Calculated properties

r2SCAN+D4 run on Ca2ZnCdSi2 in C2/m finished: average volume per atom = 22 Å^3/atom
PBEsol run on HfVO4 in I4_1md finished: magnetic moment = 0.2 μB per atom
PBEsol run on Sc2HfSnC in P4/mmm finished: mass per unit volume = 7.430 g/cm³, average nearest-neighbor distance = 2.418 Å, a = 4.472 Å, c-axis lattice parameter = 4.461 Å, average Sn-site bond length (12 nearest neighbors) = 3.159 Å
PBEsol run on Rb2NaRhI6 in P-3m1 finished: C33 = 12.90 GPa, C44 = 1.59 GPa, maximum phonon frequency at Γ (simulation cell) = 209.4 cm⁻¹, VRH Poisson's ratio = 0.295, polycrystalline longitudinal sound velocity = 1.735 km/s, vt (polycrystal) = 0.935 km/s
PBEsol run on cubic barium disilicide (remark: without LO-TO splitting) finished: ω_max(Γ) = 369 cm⁻¹; vs experiment: BaSi2 (orthorhombic, Pnma): highest zone-centre phonon = 486 cm⁻¹ (film, Raman microscopy)
HISS run on Ga3AlNSb3 in Pm finished: computed energy gap = 0.0 eV
r²SCAN run on Ga5As3Sb2 in I-4m2 finished: average volume per atom = 25 Å^3/atom
HSEsol run on Mg3Ca in Fm-3m finished: computed energy gap = 0.0 eV